DFT results

- orthorhombic AsZn: DFT (LDA) formation enthalpy -0.10 eV atom⁻¹
- antifluorite K2O, single point on the r2SCAN geometry: RPA formation enthalpy -1.20 eV atom⁻¹; vs observed: formation enthalpy -86 kcal/mol (298 K)
- fluorite-type BaF2: PBE+D3 formation enthalpy -3.96 eV atom⁻¹; vs observed: formation enthalpy -286.9 kcal/mol (single crystal, 298 K)
- rock-salt CNb (space group Fm-3m): revPBE formation enthalpy -0.51 eV atom⁻¹; vs observed: formation enthalpy -33.6 kcal/mol, or -0.729 eV/atom (cubic)
- ClHg (space group I4/mmm): PET-MAD (a learned potential that was trained on r2SCAN), at its own relaxed structure and not DFT's formation enthalpy -0.71 eV atom⁻¹; vs observed: formation enthalpy -265.2 kJ/mol for Hg2Cl2 (compiled standard thermodynamic table)
- Ba2In2Se5 (space group Pbca): r2SCAN+D4 formation enthalpy -1.52 eV atom⁻¹
- cotunnite-type PbBr2 (space group Pnma): r2SCAN+D4 formation enthalpy -1.06 eV atom⁻¹; vs observed: formation enthalpy -66.6 kcal/mol (298 K)
- CSnZr2 MAX phase: HSE06+D3 formation enthalpy -1.00 eV atom⁻¹
- Ba2InTe5Y (space group Cmc2_1): BEEF-vdW formation enthalpy -1.35 eV atom⁻¹
- K4Nb2S11 (space group Pca2_1): r2SCAN0 formation enthalpy -1.12 eV atom⁻¹
- B20 FeGe (space group P213): optB88-vdW formation enthalpy -0.04 eV atom⁻¹
- SrTa2O6 (space group Pnma): vdW-DF3-opt2 formation enthalpy -3.23 eV atom⁻¹
- 1T-PtS2: MS2 formation enthalpy -0.35 eV atom⁻¹; vs observed: formation enthalpy -108.8 kJ/mol
- Ge3Sc5 (space group P6_3/mcm): r2SCAN+D4 formation enthalpy -0.94 eV atom⁻¹
- α-NbO2 (space group I4_1/a): r2SCAN+D4 formation enthalpy -2.84 eV atom⁻¹; vs observed: formation enthalpy -795.3 kJ/mol (α, 298 K)
- USi3 (space group Pm-3m): revTPSS formation enthalpy -0.50 eV atom⁻¹; vs observed: formation enthalpy -31.6 kcal/mol (298 K)
- Bi12TiO20 (space group I23): DFT-HSE06 formation enthalpy -1.31 eV atom⁻¹
- Sb2O5 (space group C2/c): DFT-PBEsol formation enthalpy -1.30 eV atom⁻¹; vs observed: formation enthalpy -232 kcal/mol (298 K)
- columbite CaNb2O6: rVV10 formation enthalpy -3.09 eV atom⁻¹; vs observed: formation enthalpy -2664 kJ/mol (powder, 298.15 K)
- N4Th3 (space group R-3m): DFT-PBEsol formation enthalpy -1.68 eV atom⁻¹; vs observed: formation enthalpy -1290 kJ/mol (298 K, direct measurement of the heat of formation)
- zircon GdO4V: PBE0 formation enthalpy -3.13 eV atom⁻¹
- fcc HPd: vdW-DF3-opt2 formation enthalpy -0.07 eV atom⁻¹
- monoclinic GeP: r2SCAN+D4 formation enthalpy -0.02 eV atom⁻¹; vs observed: formation enthalpy -21 kJ/mol (298.15 K)
- Ca2MgSi2O7 (space group P-421m): MS2 formation enthalpy -3.04 eV atom⁻¹; vs observed: formation enthalpy -902.3 kcal/mol (akermanite, single crystal, 298 K)
- Al2Os (space group I4/mmm): r2SCAN+D4 formation enthalpy -0.64 eV atom⁻¹
- BaS5Sn2 (space group Pccn): DFT-HSE06 formation enthalpy -0.94 eV atom⁻¹
- TmPt2 (space group Fd-3m): DFT-HSE06 formation enthalpy -1.22 eV atom⁻¹
- goslarite (ZnSO4·7H2O): optB86b-vdW formation enthalpy -1.15 eV atom⁻¹; vs observed: formation enthalpy -3077 kJ/mol for ZnSO4(H2O)7 (orthorhombic)
- Cl4Ti (space group P2_1/c): DFT-r2SCAN formation enthalpy -1.84 eV atom⁻¹
- C15 LuRh2 (space group Fd-3m): PET-MAD (a learned potential that was trained on r2SCAN), at its own relaxed structure and not DFT's formation enthalpy -0.77 eV atom⁻¹
- Cu2MgS4Si (space group Pmn2_1): DFT-PBEsol formation enthalpy -0.74 eV atom⁻¹
- cadmium ferrite (CdFe2O4): B3LYP formation enthalpy -1.59 eV atom⁻¹; vs observed: formation enthalpy -1.5769 eV/atom (298 K)